| compound | space group | system | method | remark | bulk modulus B [GPa] | lab value |
|---|---|---|---|---|---|---|
| HfS2 | I-42d | - | PBE+D3(BJ) | - | 17 | HfS2 (P-3m1): bulk modulus 31.9 GPa |
| Nb4VC2N3 | Cm | - | PET-OMat-S (machine-learned potential) | - | 265 | - |
| ordered GeSe0.5Te0.5 | P4/mmm | 1.5 GPa | r2SCAN | - | 63 | GeSe0.5Te0.5 (alloy, R3m) at ambient pressure: bulk modulus 43 GPa (synchrotron powder XRD in a diamond anvil cell) |
| TlPbI3 | Pm-3m | - | r2SCAN | - | 18 | - |
| Ca3SeTe2 | P-6m2 | - | PET-OMat-S (machine-learned potential) | - | 39 | - |
| Ga2LuAlO6 | R3 | - | MACE-MPA-0 (machine-learned potential) | - | 177 | - |
| cubic perovskite SrSnO3 | - | - | rev-vdW-DF2 | - | 134 | - |
| ordered Ga0.2Al0.8As | R3m | - | GFN1-xTB (tight binding) | - | 64 | - |
| Pt4AgCuIn2 | P4/mmm | - | MACE-MPA-0 (machine-learned potential) | - | 156 | - |
| InN | - | - | GFN1-xTB (tight binding) | - | 77 | bulk modulus 126 GPa (powder) |
| PdFe2Pt4Ni5 | Pmm2 | - | MACE-MPA-0 (machine-learned potential) | - | 210 | - |
| SnGe4Si | P3m1 | - | MACE-MPA-0 (machine-learned potential) | - | 65 | - |
| ordered NbW0.5Mo0.5 | P2/m | - | PET-OMat-S (machine-learned potential) | - | 222 | - |
| AlAg | R-3m | - | EAM (force field) | doubtful: it relaxed to a cell whose proportions differ from the given one's by over 8% | 109 | - |
| LiAgIn2S4 | I-4 | constrained to the LiAgIn2Se4 lattice | PET-OMAD-S (machine-learned potential) | - | 24 | - |
| ordered Hf0.25Zr0.75N | Pm-3m | - | PBEsol | - | 276 | - |
| ordered Hf0.25Ti0.75N | Pm-3m | - | r2SCAN | - | 290 | - |
| Mg2PbSbBr3 | P4/mmm | - | PET-OMat-S (machine-learned potential) | - | 31 | - |
| PtSi | F-43m | - | PET-OMat-S (machine-learned potential) | - | 126 | - |
| NaF | P63/mmc | - | PBEsol | - | 39 | NaF (Fm-3m): bulk modulus 51.4 GPa (4.2 K) |
| S | P3121 | - | SevenNet-0 (machine-learned potential) | doubtful: it relaxed to a cell whose proportions differ from the given one's by over 8% | 3 | S (orthorhombic, Fddd): bulk modulus 7.7 GPa |
| Au | Fm-3m | - | r2SCAN | - | 155 | bulk modulus 167 GPa (fcc, ultrasonic) |
| InAlO3 | Cm | - | MACE-MPA-0 (machine-learned potential) | - | 89 | - |
| Pd | Fm-3m | - | PBEsol | - | 203 | bulk modulus 189 GPa (fcc) |
| B2 NiTi | Pm-3m | - | EAM (force field) | - | 130 | bulk modulus 140 GPa (B2) |
| Na6Te2O8FCl | Fm-3m | - | SevenNet-l3i5 (machine-learned potential) | - | 30 | - |
| ordered Si0.5Ge0.5 | P3m1 | - | PET-MAD-S 1.6 (machine-learned potential) | - | 78 | - |
| Cd2SeTe | R3m | on the lattice of Hg2SeTe | PBEsol | - | 42 | - |
| InSb | P63/mmc | - | PBE | - | 46 | InSb (zincblende, F-43m): bulk modulus 47 GPa |
| L12 AgAu3 | Pm-3m | - | PET-OMat-S (machine-learned potential) | - | 122 | - |
| In4P2AsSb | R3m | - | MACE-MPA-0 (machine-learned potential) | - | 53 | - |
| MgCdHgTe3 | P3m1 | - | PBEsol | - | 40 | - |